Calculated properties

In the lab, unstrained Nb2O5 (phase not stated) shows an electron mass of 3 m_e (density-of-states). According to DFT (PBEsol), N-Nb2O5 (space group C2/m) (-3.6% biaxial strain in the (001) plane, other dimensions held) (remark: doubtful: the cell isn't fully relaxed) has a CBM effective mass of 0.76 mₑ.

According to DFT (PBEsol), SrPtCd₆ (space group No. 123) has an electronic density of states near the Fermi level (within about 0.2 eV) of 0.493 states/eV per atom.

As measured, Cs2AgBiCl6 (Fm-3m) has an optical gap of 2.77 eV (at an unstated temperature). According to GW (G0W0 from r2SCAN), Cs₂AgBiCl₆ (space group No. 123) (ordered P4/mmm structure with 67% unlike-atom pairs) (remark: doubtful: the k-mesh, or the interpolation on it, may be too coarse) has a theoretical band gap of 1.0 eV.

According to DFT (PBEsol), WGeO₄ (space group No. 52) (+2% (001) biaxial strain, out-of-plane dimension fixed) has a theoretical min. direct gap of 1.453 eV.

According to HSE06 hybrid DFT, Ti2InAl (space group P4/mmm) (+1.6% biaxial strain in the (100) plane) has a volume per atom of 18 Å³ per atom.

At the r2SCAN meta-GGA level, HBr phase III (space group Cmc21) (-2.4% biaxial strain in the (001) plane) shows a directionally averaged hole effective mass (harmonic mean) of 1.115 mₑ.

At the DFT (PBEsol) level, KLaZr₂O₆ (space group No. 123) shows an elastic tensor component C33 of 348.6 GPa, an elastic tensor component C44 of 67.75 GPa, a Hill-averaged Poisson ratio of 0.280, a longitudinal wave speed c_L in a polycrystal of 7.197 km s⁻¹, a transverse sound velocity v_t of the polycrystalline aggregate of 3.980 km s⁻¹ and a θ_D from elastic constants of 548.9 K.

At the WC level, La4O3 (space group I4/mmm) shows a volume per atom of 19 Å³ per atom.